Formula; Symmetry; Case; lab value; Method; Remark; Result
YP5; P21/m; +1% uniaxial strain along [100]; -; HSE06; -; "calculated direct band gap 1.374 eV; E_strain 0.569 meV/atom; stress along the uniaxial loading direction (positive for tension) 0.970 GPa"
SrAu₂GeS₂Se₂; P1; -; -; SevenNet-0 (machine-learned potential); doubtful: it relaxed to a cell whose proportions differ from the given one's by over 8%; atomic volume 31 Å^3/atom
In₄PAsSb₂; Amm2; P = 1 GPa; -; HSE06; -; calculated direct band gap 0.338 eV
C₅FeO₅; C2/c; (001) biaxial strain, ε = -2%; unstrained C5FeO5 (C2/c): volume 16.01 Å³/atom (diffraction); PET-OMat-S+D3(BJ) (machine-learned potential); -; atomic volume 15 Å^3/atom
CH₃GeNO; Pnma; -; -; DD-r²SCANH; -; calculated electronic band gap 8.8 eV
LaCoAlGa intermetallic; Cmc2₁; -; -; HSE06; -; atomic volume 19 Å^3/atom
Sb₄O₂S₂TeSe; P1; -; -; r²SCAN-L; -; calculated electronic band gap 0.9 eV
FeCo₂B (iron cobalt boride); Pnma; (010) biaxial strain, ε = -1.2%; -; PBEsol+DMFT; -; "maximum dynamically screened moment of a d shell in the paramagnetic state 1.775 μ_B; maximum equal-time d-shell moment 2.333 μ_B"
Zr2N2Te; Immm; +3% biaxial strain in the (001) plane; -; LDA; doubtful: the gap is so narrow that the bands may be crossed or inverted; calculated direct band gap 0.241 eV
V₃CdN₂ (vanadium cadmium nitride); P6₃/mmc; -; -; PBEsol; -; heat of formation -0.9 eV atom⁻¹
tetradymite (Bi2Te2S); R-3m; -; band gap 0.22 eV (polycrystal, from the Seebeck coefficient against temperature); BEEF-vdW; -; calculated direct band gap 0.577 eV
W₃MoO₁₂ (tungsten molybdenum oxide); I4mm; -; -; WC; -; atomic volume 14 Å^3/atom